First-principles data

formula, space group, system, theory, remark, result, experiment
rhombohedral NbRe₃S₄Te₄, No. 160, "neutral S-on-Re antisite, 24-site supercell", DFT (PBE), -, density of states within about 0.4 eV of the Fermi level 0.392 states/eV per atom, -
Pb₂La₃Ca₃, R-3m, "neutral Ca antisite on the La site (Ca_La), 32-atom cell", r2SCAN meta-GGA, -, density of states within about 0.4 eV of the Fermi level 0.740 states/eV per atom, -
cuprostibite (dicopper antimonide), -, -, WC, -, density of states within about 0.4 eV of the Fermi level 0.282 states/eV per atom, -
ordered TiSi₀.₅Ge₀.₅, C2/m, -, DFT-LDA, -, density of states within about 0.4 eV of the Fermi level 0.612 states/eV per atom, -
AlTiSi, Pm, -, r2SCAN meta-GGA, -, density of states within about 0.4 eV of the Fermi level 0.457 states/eV per atom; energy of mixing from TiSi2 and TiAl2 in the Cmcm structure -28.13 meV/atom, -
SnGe₆C, P3m1, "Sb on the Sn site (Sb_Sn), 1 in 4", DFT (PBE), -, density of states within about 0.4 eV of the Fermi level 0.129 states/eV per atom, -
BiSn₃Ni₃, Cm, "Cu on the Ni site (Cu_Ni) (next to 1 Bi, 3 Ni and 6 Sn), 16.7% Cu", DFT (PBEsol), -, density of states within about 0.4 eV of the Fermi level 0.428 states/eV per atom, -
epsilon-ditungsten carbide, -, "S on the C site (S_C) (site 1 of 2), 1 in 9", DFT (PBEsol), -, density of states within about 0.4 eV of the Fermi level 0.527 states/eV per atom, -
bcc Fe, Im-3m, "Pt substituting for Fe, 1 in 32", DFT (PBE), -, density of states within about 0.4 eV of the Fermi level 0.910 states/eV per atom; spin polarisation near the Fermi level 21.77 %; net spin moment of the cell 71.34 μB; largest spin moment on one atom 2.392 μB, -
La2AgCuSb4, P-4m2, -, DFT (PBEsol), doubtful, density of states within about 0.4 eV of the Fermi level 0.302 states/eV per atom, -
Si₂CGe, Pmn2₁, "B on the C site (B_C), 25% B", r2SCAN+D3(BJ), -, density of states within about 0.4 eV of the Fermi level 0.065 states/eV per atom, -
GaPt₃, R-3m, -, DFT (PBE), -, density of states within about 0.4 eV of the Fermi level 0.580 states/eV per atom, -
Ni₃CoZr₂Si₄, C222, -, r2SCAN+rVV10, -, density of states within about 0.4 eV of the Fermi level 0.462 states/eV per atom; spin polarisation near the Fermi level 0.42 %; largest spin moment on one atom 1.038 μB, -
ordered Ta₀.₇₅Nb₀.₂₅S₂, -, "Se on the S site (Se_S) (next to 1 Nb and 2 Ta) in a sheet, 1 in 24", DFT (PBE), doubtful, density of states within about 0.4 eV of the Fermi level 0.599 states/eV per atom, -
Co2NiSi6, P-3m1, "Fe substituting for Co, 25% Fe", rSCAN, -, density of states within about 0.4 eV of the Fermi level 0.310 states/eV per atom, -
C38-type manganese aluminum germanide, -, -, DFT (PBEsol), -, density of states within about 0.4 eV of the Fermi level 0.584 states/eV per atom; spin polarisation near the Fermi level -34.82 %; largest spin moment on one atom 1.821 μB, "ordered moment 1.4 μB (powder, for Mn, neutron diffraction)"